1. rhombohedral ordered In0.875Ga0.125P0.625Sb0.375 in R3m, -0.75% equibiaxial strain in (0001): HSE06 volume 27.9 Å³ per atom
2. Ag3HfF7 in Cm, -1.2% uniaxial strain along [100]: SevenNet-0 (machine-learned potential) volume 15.8 Å³ per atom
3. trigonal ordered W0.5Mo0.5S0.25Se1.75 in P3m1: r²SCAN+rVV10 volume 20.4 Å³ per atom
4. MnCl2 in P4/nbm: r2SCAN volume 21.6 Å³ per atom
5. triclinic C8H6N2O2Te4 in P-1, at a pressure of 2 GPa: HSE06+D3(BJ) volume 12.3 Å³ per atom
6. rhombohedral Sc4PtNi2Ge (scandium platinum nickel germanide) in R-3m: MACE-MPA-0 (machine-learned potential) volume 17.1 Å³ per atom
7. AuCu3-type Pt3Y: LDA volume 16.3 Å³ per atom; vs experiment: volume = 16.84 Å³/atom (diffraction)
8. Sc6Sn2N in P-3m1: SevenNet-0 (machine-learned potential) volume 20.0 Å³ per atom
9. trigonal In2NiAu3Sn3 intermetallic in P3m1: PBEsol volume 22.3 Å³ per atom
10. tetragonal ordered RuIn0.2Al0.8 in P4/mmm: r²SCAN-L volume 14.1 Å³ per atom
11. monoclinic ordered Mo0.5W2.5Ta in Pm: MACE-MPA-0 (machine-learned potential) volume 16.5 Å³ per atom
12. tetragonal TiAu2 intermetallic in I4/mmm, -0.75% equibiaxial strain in (110): MACE-MPA-0 (machine-learned potential) volume 17.0 Å³ per atom; vs experiment: unstrained TiAu2 (I4/mmm): volume = 16.74 Å³/atom (diffraction)
13. Sr2NiCuAs2 in P-6m2: PBEsol volume 21.3 Å³ per atom
14. anti-CdCl2-type Cs2O, +1.5% equibiaxial strain in (0001): LDA volume 31.1 Å³ per atom; vs experiment: unstrained Cs2O (R-3m): volume = 33.10 Å³/atom (diffraction)
15. monoclinic ordered In0.5Al0.5P0.5Sb0.5 in P21/m, -1% equibiaxial strain in (001): PBEsol volume 21.8 Å³ per atom
16. HgCN2 in R-3m: B3PW91 volume 14.3 Å³ per atom; vs experiment: HgCN2 (P21/c): volume = 15.25 Å³/atom (diffraction)
17. monoclinic BeP2 (beryllium phosphide) in P21/c, at a pressure of 5 GPa: r2SCAN volume 15.4 Å³ per atom
18. TiSi2-type TiGe2, -0.5% equibiaxial strain in (010): HSE06 volume 15.6 Å³ per atom; vs experiment: unstrained TiGe2 (Fddd): volume = 15.97 Å³/atom (diffraction)
19. orthorhombic Fe5Ga intermetallic in Cmmm: r2SCAN volume 12.1 Å³ per atom
20. trigonal NiRe2O8 (nickel rhenium oxide) in P-3, parallel magnetic moments: rev-vdW-DF2 volume 15.5 Å³ per atom
21. CrMn2Co in Fm-3m, +0.8% biaxial strain in the (110) plane: LDA (remark: doubtful) volume 10.7 Å³ per atom
22. NaPuCO5 in P63/mmc, +3.6% biaxial strain in the (11-20) plane: PET-OMat-S (machine-learned potential) volume 14.4 Å³ per atom
23. MoPt2Se3Te3 in P3m1: r²SCAN+rVV10 volume 23.7 Å³ per atom
24. tetragonal ordered Cs0.5Rb1.5PdH4 in P-4, at a pressure of 4 GPa: r2SCAN volume 18.1 Å³ per atom